TiSHI [No. 160] | r2SCAN+D3(BJ) | volume 17.3 Å³ per atom
Rb4Au2HCl [P2/m] | r2SCAN | volume 37.2 Å³ per atom
Sn₂PtSSe₅ [No. 156], pressure: 4 GPa | vdW-DF3-opt2 | volume 21.7 Å³ per atom
ZnSe, uniaxial strain ε = +1.5% along [001] | PBEsol | volume 22.4 Å³ per atom [experiment: unstrained ZnSe (F-43m): volume 22.55 Å³/atom (diffraction)]
Ga₃N₂As [No. 186] | PBEsol | volume 14.6 Å³ per atom
Hf₂TiS₅Se [No. 8], uniaxial strain ε = +4.5% along [100] | r2SCAN+D3(BJ) | volume 22.4 Å³ per atom
Hf₂CuNi [No. 38] | SevenNet-0 (machine-learned potential) | volume 16.7 Å³ per atom
LaYPt₂ [No. 38], under biaxial strain of +1.6% in the (001) plane | r2SCAN | volume 24.1 Å³ per atom
Sr₃PbO₄ [No. 38], under biaxial strain of +1.5% in the (100) plane | PBEsol | volume 17.4 Å³ per atom
Zn₄S₃Te [No. 38] | Stillinger-Weber (force field) | volume 22.2 Å³ per atom
InAl₄PSb₄ [No. 160] | r2SCAN | volume 28.6 Å³ per atom
Sc₃In₂N₅ [No. 139] | r2SCAN | volume 12.0 Å³ per atom